Computed values

Task: estimate the SevenNet-0 (machine-learned potential) result for Ti2TaRh (Ama2).
Answer: volume per atom 16 Å3/atom

Task: estimate the r2SCAN result for ordered Ge0.1875Si0.8125 (R3m) (lattice fixed to that of Sn3Si13).
Answer: mean nearest-neighbour distance 2.438 Å and average Ge-site bond length (4 nearest neighbors) 2.466 Å

Task: estimate the r²SCAN+rVV10 result for CdTiO3 (Pna21) (-2.25% biaxial strain in the (010) plane).
Answer: volume per atom 11 Å3/atom
As measured, unstrained CdTiO3 (Pna21) has a volume of 11.03 Å³/atom (diffraction).

Task: estimate the PBEsol+SOC result for beta1-potassium hexafluorouranate(IV).
Answer: magnetic moment per atom 0.2 μB/atom

Task: estimate the HSE06 result for BaCeCo2O6 (P4/mmm) (2 GPa) (remark: doubtful).
Answer: largest local magnetic moment (spin contribution) 0.007 Bohr magnetons

Task: estimate the HSE06+D3 result for zirconium triselenide (P21/m) (uniaxial strain ∥ [001]: +1.6%).
Answer: theoretical lowest direct bandgap 1.346 eV, strain energy 0.378 meV per atom and uniaxial tensile stress (negative in compression) 0.329 GPa

Q: What does PBEsol give for K2Na2PoTe (P4/nmm)?
A: The lattice constant a is 5.034 Å, the c-axis length is 16.71 Å, the density is 3.613 g/cm³ and the mean nearest-neighbour distance is 3.282 Å.

Task: estimate the PBEsol result for RbKNaAs (P63mc) (remark: without LO-TO splitting).
Answer: highest Γ-point phonon frequency 160 cm-1

Q: What does HSE06+D3(BJ) give for C7H9NO2S (P1)?
A: The theoretical VBM–CBM gap is 5.1 eV.

Q: What does HSE06 give for Sr3V2Se7 (I4/mmm) (4.5 GPa)?
A: The magnetic moment per atom is 0.2 μB/atom.

Task: estimate the HSE06+D3 result for tellurium tetraiodide (I41/amd) (biaxially strained by +2.4% in the (001) plane).
Answer: volume per atom 46 Å3/atom

Task: estimate the HSE06 result for Zr6MoWN12 (Cm) (uniaxial strain ∥ [010]: +1.5%, transverse dimensions constant).
Answer: theoretical lowest direct bandgap 2.804 eV

Q: What does MACE-MPA-0 (machine-learned potential) give for Rb2MnI4 (I4/mmm) (remark: not the ground state)?
A: The B0 is 15 GPa.

Task: estimate the HSE06 result for Mg6GeO8 (Fm-3m) (-1.6% biaxial strain in the (001) plane).
Answer: electron effective mass m* 0.37 m_0

Task: estimate the PBEsol result for Ca2InSbO6 (R3).
Answer: frequency of the lowest Γ-point optical mode (negative values denote imaginary frequencies) 160.8 cm-1, relative permittivity εr (electronic contribution, averaged over directions) 4.267, n_avg (long-wavelength limit, mean over directions) 2.066 and linear birefringence (e-ray index minus o-ray index) -0.024

Task: estimate the r²SCAN+D3(BJ) result for C12H12N2Te2 (P-1) (3 GPa) (remark: doubtful: the cell isn't fully relaxed).
Answer: theoretical VBM–CBM gap 1.3 eV

Task: estimate the HSE12s result for LuNiGa5 (P4/mmm) (biaxially strained by +4.5% in the (001) plane).
Answer: theoretical VBM–CBM gap 0.0 eV

Task: estimate the HSE06 result for Zn2Ge3 (C2/m).
Answer: heat of formation 0.3 eV per atom

Task: estimate the rev-vdW-DF2 result for MoSiO2 (P3m1).
Answer: reflectance (589 nm) 74.47 %, n(589 nm) 1.212, optical extinction coefficient at a wavelength of 589 nm 3.754, n(193 nm) 2.054 and optical extinction coefficient at a wavelength of 193 nm 1.595

Q: What does HSE12 give for W2Ru5Al (Amm2) (lattice fixed to that of W2Ru5Co)?
A: The density of electronic states g(E) within roughly 0.2 eV on either side of the Fermi level is 0.395 states/eV per atom.

Task: estimate the PET-OMat-S (machine-learned potential) result for Si3W2C2N3 (R3m) (at 16 GPa).
Answer: volume per atom 9 Å3/atom

Task: estimate the r2SCAN result for Hf3ZrCN2 (R3m) (uniaxial strain ∥ [11-20]: +4.5%, transverse dimensions constant).
Answer: density of electronic states g(E) within roughly 0.2 eV on either side of the Fermi level 0.446 states/eV per atom

Q: What does PBEsol give for Zr2W3TiC6 (P4mm) (biaxially strained by -1% in the (100) plane)?
A: The volume per atom is 11 Å3/atom.

Q: What does SCAN0 give for Cu4ZnHgGe2S2Se6 (Cm) (biaxially strained by +1.5% in the (001) plane)?
A: The theoretical lowest direct bandgap is 1.521 eV.